Simulation summary

| compound | symmetry | case | method | remark | result | measured |
|---|---|---|---|---|---|---|
| Co1 Ni1 Si4 | R3̄m | under uniaxial strain of -0.75% in the [112̄0] direction | optB88-vdW | doubtful: it includes the strain energy of another functional's geometry | energy difference ΔE with respect to the unstrained lattice 1.484 meV per atom | - |
| Ba1 S1 Se1 | Cc | - | GGA-PBE | - | mean atomic volume 32.2 Å³/atom | - |
| Bi1 Ga1 Ge2 Te5 | R3m | in the Ge₂BiSbTe₅ lattice | rev-vdW-DF2 | - | calculated bandgap energy 0.00 eV | - |
| Cu1 Pt1 | P3m1 | +0.75% (0001) biaxial strain | r2SCAN meta-GGA | - | mean atomic volume 13.8 Å³/atom | - |
| ordered NiGe₀.₅Si₀.₅ | Pmn2₁ | - | PET-OMat-S (machine-learned potential) | without LO-TO splitting | highest optical phonon frequency at Γ 384 cm-1 | - |
| PtNiSi2 | P4mm | - | DFT-LDA | - | mean density of states in a window of roughly ±0.2 eV centred on E_F 0.268 states/eV per atom; Fermi velocity averaged over the Fermi surface 5.589 10⁵ m/s | - |
| Cu2ZnPbS4 | I-42m | - | GGA-PBEsol | - | mean density of states in a window of roughly ±0.2 eV centred on E_F 0.263 states/eV per atom; total-energy difference E − E_I4̄ 0.92 meV per atom | - |
| TiMoN2 | P-6m2 | - | GGA-PBEsol | without LO-TO splitting | highest optical phonon frequency at Γ 605 cm-1 | - |
| O3 W1 | Pm3̄m | - | GW (G₀W₀@PBE) | - | calculated smallest valence-to-conduction band gap at the same k-point 2.000 eV | O3 W1 (P21/c): smallest direct gap 3.5 eV (direct optical gap, photoelectrochemical) |
| As1 Br1 Cu1 Mg1 | P4/mmm | - | GGA-PBE | - | formation energy from the elements -0.27 eV/atom | - |
| ordered Hf₀.₅Ti₀.₅N | C2/m | - | r2SCAN meta-GGA | - | min. Ti–1NN distance 2.136 Å; longest Ti bond length in the first coordination shell 2.285 Å | - |
| S2 Se2 Sn1 Zr1 | P3̄m1 | - | PET-OMat-S+D3(BJ) (machine-learned potential) | - | mean atomic volume 23.4 Å³/atom | - |
| Au3 In3 Ti2 | Amm2 | - | SevenNet-l3i5 (machine-learned potential) | without LO-TO splitting | highest optical phonon frequency at Γ 192 cm-1 | - |
| 2H-Ag | - | - | RPBE | - | mean atomic volume 18.7 Å³/atom | volume 17.81 Å³/atom (diffraction) |
| rock-salt CaSe | Fm3̄m | - | GGA-PBE | - | static dielectric constant ε_0 12.5 | static permittivity 7.8 |
| ordered Cd₀.₂Zn₀.₈S₀.₈Te₀.₁Se₀.₁ | Pm | under uniaxial strain of +0.75% in the [100] direction | GGA-PBEsol | - | mean atomic volume 21.5 Å³/atom | - |